Compound, Space group, Case, Theory, Remark, Result, experiment
ScBi2GaO6, R-3, "-3% biaxial strain in the (0001) plane, other dimensions held", LDA, -, electron effective mass 0.41 m₀, -
TiSiO4, "Cmmm, no. 65", in the SnSiO4 lattice, r2SCAN, -, theoretical bandgap energy 1.45 eV, -
ordered GeS1.75Se0.25, "R3m, no. 160", -, TASK, -, theoretical bandgap energy 0.75 eV, -
rock-salt CsH, Fm-3m, -, GW (G0W0@PBE), -, theoretical bandgap energy 4.18 eV, band gap 4.4 eV (at zero pressure)
Pb2ZrTiO6, "P4mm, no. 99", "(001)-plane biaxial strain: -4.5%, cell clamped out of plane", PBE, -, E_strain 59.47 meV/atom; half-trace of the in-plane stress tensor (compression negative) -16.37 GPa, -
MgSnO2, "Pm, no. 6", -, PBE+D3(BJ), -, lattice constant a 4.934 Å; unit-cell edge length b 3.500 Å; c-axis lattice parameter 11.01 Å; ρ 4.587 g/cm³; ⟨dNN⟩ 2.042 Å; conventional-cell β 90.72 degrees, -
InGa7Se8, P3m1, +1.2% shear strain between [1-100] and [0001], r2SCAN+D3(BJ), -, ⟨dNN⟩ 2.469 Å; shortest In–neighbor distance in the first coordination shell 2.592 Å; largest In–ligand distance in the first coordination shell 2.607 Å, -
LiAlSe2, R3m, -, PBEsol, -, softest optical mode frequency at q = 0 (negative if unstable) 52.71 1/cm, -
Ge2SiN4, R3m, -, PBE0@PBE, -, theoretical bandgap energy 3.89 eV, -
Hf3TiS8, P-4m2, -, PBE, -, reciprocal of the direction-averaged inverse hole effective mass 0.304 m₀, -
Fe2PtNi, "P4mm, no. 99", +1% strain applied along the [001] axis, PBEsol, -, volume per atom 12.2 A^3/atom, -
AsSbSTe2, "Pm, no. 6", -, r2SCAN, doubtful: it includes the strain energy of another functional's geometry, E_f -0.04 eV per atom, -
BAlP2, "R3m, no. 160", -, HSE06@PBE, -, theoretical bandgap energy 1.30 eV, -
GeSb2Te4, -, "free-standing 2D crystal, +1% in-plane uniaxial strain perpendicular to the shortest lattice vector, other dimensions fixed", HSE06@PBE, -, theoretical bandgap energy 0.59 eV, -
Ag3Cu3N2, "P-4m2, no. 115", -, LDA, doubtful: it includes the strain energy of another functional's geometry, E_f 0.51 eV per atom, -
ordered Sc0.75Ga0.25N, "Cmmm, no. 65", -, MACE-MPA-0+D3(BJ) (machine-learned potential), -, bulk modulus B0 219 GPa, -
Cd4SSeTe2, "Pm, no. 6", "under uniaxial strain of +1% in the [010] direction, other dimensions fixed", Stillinger-Weber (force field), -, E_strain 0.749 meV/atom; uniaxial stress (tension positive) 0.810 GPa, -
2H-SiC, -, -0.5% strain applied along the [11-20] axis, GW (G0W0@PBE), -, theoretical smallest direct gap 5.004 eV, "unstrained SiC (3C, F-43m): smallest direct gap 6.0 eV (298 K)"
BaZn2Sn2, "P4/nmm, no. 129", (001)-plane biaxial strain: -1%, PBEsol, -, volume per atom 24.7 A^3/atom, unstrained BaZn2Sn2 (P4/nmm): volume 24.92 Å³/atom (diffraction)
Pb7S4Se3, "R3m, no. 160", -, RPBE, -, volume per atom 29.4 A^3/atom, -
ordered SnS0.5Se0.5, "Cm, no. 8", -, LDA, -, E_f -0.45 eV per atom, -
ZrNiSn half-Heusler, -, -, revPBE, -, theoretical bandgap energy 0.50 eV, band gap 0.46 eV (activation of high-temperature resistivity)
berndtite (SnS2), "P-3m1, no. 164", (0001)-plane biaxial strain: +1%, PET-OMAD-S+D3(BJ) (machine-learned potential), -, softest optical mode frequency at q = 0 (negative if unstable) 207.8 1/cm, -
Ba2ZrSnO6, "P4/mmm, no. 123", -, LDA, -, electron effective mass 0.40 m₀, -